Calculated properties

[PET-OMat-S (machine-learned potential)] NaCuS (sodium copper sulfide) (space group P4/nmm): lowest q = 0 optical phonon frequency ν_opt (minus sign if imaginary) = 78.65 cm^-1
[DFT-PBE] GeTe, two-dimensional structure: conduction band minimum below the vacuum level = 3.37 eV
[DFT-r2SCAN] Hf4CoIr3Sb4 (hafnium cobalt iridium antimonide) (space group P-43m), +3% uniaxial strain along [111], other dimensions held: hole effective mass (harmonic mean over directions) = 0.304 m0, strain energy per atom = 14.49 meV atom⁻¹, applied uniaxial stress (σ > 0 for tension) = 7.473 GPa
[DFT-PBE] HfPbSe2Te2, two-dimensional structure, on the lattice of HfSnSe2Te2 (remark: doubtful): electron work function = 4.86 eV
[PET-MAD-S 1.6 (machine-learned potential)] B7N4P3 (space group R3m), +0.75% biaxial strain in the (0001) plane: strain energy per atom = 1.547 meV atom⁻¹, average in-plane stress (tensile positive) = 3.840 GPa
[DFT-PBEsol] cuprite Cu2O, +1.2% biaxial strain in the (001) plane (remark: doubtful): average in-plane stress (tensile positive) = 0.787 GPa
[SCAN] zincblende SiGe: mean atomic volume = 21.3 Å^3/atom
[DFT-PBE] MnTe (manganese telluride) (space group P6_3/mmc), at 4 GPa: avg. Fermi velocity vF = 3.157 10⁵ m/s, highest spin magnetic moment among all atomic sites = 3.659 Bohr magnetons; vs expt.: MnTe (P63/mmc): ordered moment 4.62 μB (for Mn, at 2 K, by neutron diffraction, on a single crystal)
[HSEsol] Bi2ScAlO6 (bismuth scandium aluminum oxide) (space group P4/mmm): calculated smallest direct gap = 2.074 eV
[DFT-r2SCAN] Pb2TiZrO6 (space group Fm-3m): E_f = -2.59 eV/atom
[LDA+U] WVO4 (space group P21/c), spins ferromagnetic: magnetization M = 0.36 μB/atom
[MACE-MPA-0 (machine-learned potential)] PbPd3Te4 (space group Pmmm) (remark: doubtful: it relaxed to a cell whose proportions differ from the given one's by over 8%): bulk elastic modulus = 47 GPa
[LAK] TaNb4C5 (space group R-3m) (remark: doubtful: the k-mesh, or the interpolation on it, may be too coarse): near-Fermi-level density of states (DOS, window half-width ≈ 0.2 eV) = 0.366 states/eV per atom
[DFT-PBEsol] TiSi2O6 (space group C222): mean atomic volume = 15.7 Å^3/atom
[TPSS] NiGa2S4 (nickel gallium sulfide) (space group C2/m): magnetization M = 0.00 μB/atom
[DFT-PBE] Sc3BSn (space group Pm-3m), +2% uniaxial strain along [111], other dimensions held: strain energy per atom = 3.871 meV atom⁻¹, applied uniaxial stress (σ > 0 for tension) = 3.105 GPa
[SCAN] In2GaAs2Sb (space group Imm2), +1.5% biaxial strain in the (001) plane: calculated band gap = 0.00 eV
[optB88-vdW] HfSe2 (hafnium selenide) (space group P6_3/mmc) (remark: doubtful): near-Fermi-level density of states (DOS, window half-width ≈ 0.2 eV) = 0.106 states/eV per atom
[DFT-PBE] SrLaZnSbO6 (space group F-43m): E_f = -2.23 eV/atom
[rev-vdW-DF2] SnGe3S2Se2 (space group Pm): minimum first-shell coordination distance d_min of Sn = 2.664 angstrom, d_max from Sn to its first coordination shell = 2.760 angstrom
[rev-vdW-DF2] Ge4SSe2Te (space group Pm): minimum first-shell coordination distance d_min of Ge = 2.408 angstrom, d_max from Ge to its first coordination shell = 2.835 angstrom
[DFT-PBE] Pb2HfTiO6 (lead hafnium titanium oxide) (space group Pmm2) (remark: doubtful): average electron effective mass = 1.18 m0
[revTPSS] SrCaSTe (space group R3m): mean atomic volume = 29.8 Å^3/atom
[LAK] B4 MgS: mean atomic volume = 22.7 Å^3/atom; vs expt.: MgS (Fm-3m): volume 17.61 Å³/atom (diffraction)
[DFT (LDA)] Hf2SSe2Te, two-dimensional structure (remark: doubtful): electron work function = 5.09 eV
[PET-OMat-S (machine-learned potential)] YInGaAs3 (yttrium indium gallium arsenide) (space group C2/m): lowest q = 0 optical phonon frequency ν_opt (minus sign if imaginary) = -95.00 cm^-1
[DFT-PBE] MoTaAs3 (molybdenum tantalum arsenide) (space group C2/m), -0.5% uniaxial strain along [100]: length of lattice vector a = 13.43 angstrom, length of lattice vector b = 3.349 angstrom, unit cell dimension c = 9.752 angstrom, calculated density = 9.111 g cm⁻³, mean NN distance = 2.561 angstrom, minimum first-shell coordination distance d_min of Mo = 2.532 angstrom
[DFT-r2SCAN] Heusler MnNi2Sn (space group Fm-3m): bulk elastic modulus = 152 GPa
[DFT-PBEsol] NiZnSe2 (nickel zinc selenide) (space group R-3m), -2.4% biaxial strain in the (0001) plane, other dimensions held: near-Fermi-level density of states (DOS, window half-width ≈ 0.2 eV) = 0.535 states/eV per atom, avg. Fermi velocity vF = 5.662 10⁵ m/s, strain energy per atom = 14.20 meV atom⁻¹, average in-plane stress (tensile positive) = -6.068 GPa
[DFT (LDA)] Sr2PbSnF8 (strontium lead tin fluoride) (space group P4mm): E_f = -3.34 eV/atom
[r²SCAN+D3(BJ)-ATM] ZrTi3O8 (space group Cmmm): hole effective mass (harmonic mean over directions) = 2.307 m0
[DFT-PBE] RbCs4Cl3Br2 (space group P4/mmm): E_f = -1.91 eV/atom